First-principles data

Crystal, Space group, Case, Method, Result, experiment
TbInZrS5, C2/m, -, r2SCAN+rVV10, crystal density 4.96 g/cm^3; formation energy with respect to competing phases 55 meV per atom, -
Ti4Cr2InSn, P-4m2, -, DFT-r2SCAN, maximum magnetic moment on an individual atom 3.39 μ_B; magnetisation μ_0M 0.07 T; absolute spin polarisation at the Fermi level 79 %, -
Sc3In3(NO3)2F16, P-1, -, DFT-HSE06, theoretical band gap 5.65 eV, -
NaSbBrF3, R-3, -, DFT-r2SCAN, mean atomic volume 21.1 A^3/atom, -
ZnScNb2N5, Cm, -, DFT-r2SCAN, mean atomic volume 12.2 A^3/atom, -
Sr2LaO3, I4/mmm, -, DFT-r2SCAN, enthalpy of formation -3.00 eV per atom, -
metaboric acid (HBO2), P32, -, r2SCAN+rVV10, crystal density 2.74 g/cm^3; formation energy with respect to competing phases 68 meV per atom; cohesive energy per atom 5.55 eV per atom, "HBO2 (cubic, P-43n): density = 2.487 g/cm³ (single crystal)"
Ge2SeS, P21/m, -, DFT-HSE06, theoretical lowest direct bandgap 1.36 eV; theoretical electronic band gap E_g with SOC included 0.85 eV, "Ge2SeS (alloy, Pnma): smallest direct gap = 1.38 eV (polarised absorption and photoreflectance), band gap = 1.28 eV (optical absorption)"
NiMoN2, P63/mmc, -, DFT-r2SCAN, enthalpy of formation -0.33 eV per atom, -
Re4FeAlB2, P-6m2, -, DFT-r2SCAN, "magnetisation μ₀M with spins free to rotate 0.00 T; ΔE = E(FM) − E(lowest order, noncollinear included) 224 meV per magnetic atom", -
MnTiTe2, P-3m1, -, DFT-r2SCAN, bulk elastic modulus 56 GPa, -
NbFe2C2, P-1, "double counting: fixed, bands: r2scan, kelvin: 600", r2SCAN+DMFT at 600 K with a fixed double counting, magnetic-ion share of the DMFT DOS at the gap edge where that share is smaller (0 if gapless or if a wide band sets the gap) 0.00 %, -